Simulation summary

| Crystal | Space group | Case | experiment | Functional | Remark | Highest zone-center phonon frequency [cm⁻¹] |
|---|---|---|---|---|---|---|
| MnFeB₂ | No. 44 | - | - | PBEsol | without LO-TO splitting | 890 |
| L12 TiPt3 | Pm-3m | at 12 GPa | - | HISS+SOC | without LO-TO splitting | 201 |
| Cd₂HgZnS₄ | No. 160 | - | - | PBEsol | without LO-TO splitting | 321 |
| ordered Mg₀.₂Cd₀.₈O | No. 87 | (100) biaxial strain, ε = -1% | - | PBEsol | without LO-TO splitting | 432 |
| CsPSSe₂ | No. 71 | under uniaxial strain of +1.6% in the [100] direction | - | PET-OMAD-S (machine-learned potential) | without LO-TO splitting | 505 |
| MgPb₅SSe₅ | No. 10 | (001) biaxial strain, ε = +1.5% | - | HSE06 | without LO-TO splitting | 205 |
| ordered In₀.₅Ga₀.₅Sb | No. 25 | - | - | PBEsol | without LO-TO splitting | 156 |
| Zn3BN3 | P4/mmm | - | - | HSE06 | without LO-TO splitting | 1778 |
| Rb₃Ag₃Sb₂ | No. 166 | - | - | PBEsol | without LO-TO splitting | 203 |
| Lu | P63/mmc | - | - | PET-OMat-S (machine-learned potential) | without LO-TO splitting | 114 |
| FrRbAg₂Te₂ | No. 164 | +2.25% shear, axes [11-20] and [1-100] | - | PBEsol | without LO-TO splitting | 141 |
| K₂Li₂SeTe | No. 99 | - | - | PBEsol | without LO-TO splitting | 353 |
| MoRh₂ | No. 71 | - | - | PBEsol | without LO-TO splitting | 214 |
| In₃AlP₃Sb | No. 25 | under biaxial strain of +3% in the (100) plane, other dimensions fixed | - | r²SCAN | without LO-TO splitting | 348 |
| YInS2 | R-3m | - | - | PBEsol | without LO-TO splitting | 261 |
| MgAl₂O₄ | No. 160 | - | MgAl2O4 (cubic spinel, Fd-3m): highest zone-centre phonon 768 cm⁻¹ (single crystal, confocal Raman) | PBEsol | without LO-TO splitting | 759 |
| ScGeSbSe4 | R3m | - | - | r²SCAN+rVV10 | without LO-TO splitting | 281 |
| Sc₃GaO | No. 221 | - | - | PET-OMat-S (machine-learned potential) | without LO-TO splitting | 499 |
| Ga₃AlAsSb₃ | No. 8 | using the Ga₃AlPSb₃ cell parameters | - | r²SCAN | without LO-TO splitting | 344 |
| CoC2N2S2 | C2/m | at 1.5 GPa | - | rVV10 | doubtful; without LO-TO splitting | 2119 |
| YAgNi | No. 74 | - | - | HSE06 | doubtful: it relaxed to a cell whose proportions differ from the given one's by over 8%; without LO-TO splitting | 233 |
| GaPbIO6 | P312 | +1% biaxial strain in the (0001) plane, other dimensions held | - | PBEsol | without LO-TO splitting | 656 |
| Cr₂Mn₃Al | No. 123 | - | - | PBEsol | without LO-TO splitting | 377 |
| Na₃PSe₄ | No. 31 | using the Ag₃PSe₄ cell parameters | - | r²SCAN | without LO-TO splitting | 464 |